DFT results

carbon tetrachloride [C2/c, #15], under 8 GPa / r2SCAN+D3(BJ)-ATM / volume: 17.9 Å³ per atom
PdPtGe [P6₃mc, #186], (0001) in-plane biaxial strain of -2.4% / GGA-PBEsol / density of states within about 0.2 eV of the Fermi level: 0.312 states/eV per atom / energy relative to the unstrained cell: 11.52 meV/atom / mean in-plane stress, positive in tension: -4.808 GPa
MgPd₄Zn₂Ga [Cmmm, #65], under 16 GPa / r2SCAN meta-GGA / lattice constant a: 5.640 Å / lattice constant b: 16.98 Å / lattice constant c: 6.636 Å / density: 10.20 g/cm³ / mean distance to the nearest neighbour: 2.578 Å / shortest distance from Zn to its first shell of neighbours: 2.584 Å
B2 lead telluride, under 4.5 GPa / HSE06 hybrid DFT / calculated band gap: 0.00 eV [experimental value: PbTe (phase not stated) at ambient pressure: band gap 0.31 eV (300 K, at L point)]
CoCu [P4/nmm, #129], under 10 GPa / MEAM (force field) / volume: 10.9 Å³ per atom
FePtCu₂ [I4̄m2, #119] / DFT-LDA / volume: 12.0 Å³ per atom
Mg₄NiPtS₈ [C2/m, #12] / PBEsol+DMFT / largest lasting moment of a d shell in the paramagnet: 0.162 μB / largest instantaneous moment of a d shell: 1.136 μB / mass enhancement of the quasiparticles: 1.109
Ag2Sb2MnSe6 [C2], C2 order with 67% unlike pairs / MACE-MPA-0 (machine-learned potential) / energy relative to the C2/m order: 2.041 meV/atom
Ag2InGaTe4 [I-42m] / HSE06 hybrid DFT / calculated smallest direct gap: 0.629 eV / hole mass (harmonic mean over directions): 0.176 m_e [experimental value: AgGa0.5In0.5Te2 (alloy, I-42d): band gap 1.14 eV (film, optical absorption)]
C₁₈H₁₂N₄ [P1̄, #2], under 0.5 GPa / r2SCAN+D3(BJ)-ATM / calculated smallest direct gap: 1.604 eV
nitrogen dioxide [P1̄, #2], under 4.5 GPa / AK13 / calculated smallest direct gap: 2.775 eV
TlCuF₃ [Pm3̄m, #221] / r2SCAN meta-GGA / volume: 13.7 Å³ per atom